Simulation summary

Within vdW-DF3-opt1, mercury sulfide (space group P63/mmc, #194) is found to have a volume of 21.3 Å³/atom. Experiment gives HgS (F-43m) a volume of 25.05 Å³/atom (diffraction).

Within HSE06 hybrid DFT, orthorhombic dimolybdenum carbide (+1% biaxial strain in the (100) plane) is found to have a volume of 12.3 Å³/atom.

Within r2SCAN meta-GGA, Ba2Cu3O5 (space group Immm, #71) is found to have a volume of 13.8 Å³/atom.

Within SCAN, rhombohedral LaAlO3 (space group R-3c) is found to have a volume of 10.8 Å³/atom. Measurements on it find a volume of 10.85 Å³/atom (diffraction).

Co2Pd5Ni5 (space group C2/m, #12) was studied in SevenNet-0 (machine-learned potential), where its volume equals 13.0 Å³/atom.

PtSnSe3 (space group P1) (Cm order) was studied in r2SCAN+rVV10, where its volume equals 23.8 Å³/atom.

TaMoCN (space group P63mc) (P3m1 order with 25% unlike pairs) was studied in PET-MAD-S 1.6 (machine-learned potential), where its volume equals 10.8 Å³/atom.

Within HISS, RuPd4IrSi3 (space group Amm2, #38) is found to have a volume of 13.8 Å³/atom.

B3AlAs4 (space group Amm2, #38) was studied in DFT-LDA, where its volume equals 15.5 Å³/atom.

boron arsenide (space group P42/mnm, #136) was studied in GFN1-xTB (tight binding), where its volume equals 13.9 Å³/atom. Measurements on BAs (F-43m) find a volume of 13.63 Å³/atom (diffraction).

BaSrMg2Ag2 (space group Cmmm, #65) was studied in r2SCAN meta-GGA, where its volume equals 30.1 Å³/atom.

Within HSE06+D3, POF (space group P21, #4) (+1.2% uniaxial strain along [001]) is found to have a volume of 16.9 Å³/atom.

Within PET-OMAD-S (machine-learned potential), beta-molybdenum digermanide (space group I4/mmm, #139) is found to have a volume of 14.8 Å³/atom. Measurements on MoGe2 (Pnma) find a volume of 15.65 Å³/atom (diffraction).

Within rVV10, C10H6S2 (space group P-1, #2) (at 0.5 GPa) is found to have a volume of 10.7 Å³/atom. In experiments on C10H6S2 (P-1) at ambient pressure, the volume is 11.80 Å³/atom (298 K, diffraction).

U3RuRh2Sn3 (space group P-6) (+1% biaxial strain in the (0001) plane) was studied in BEEF-vdW, where its volume equals 21.7 Å³/atom.

Ca2MnS3 (space group C2/m, #12) (at 2 GPa) was studied in DFT (PBEsol), where its volume equals 19.6 Å³/atom.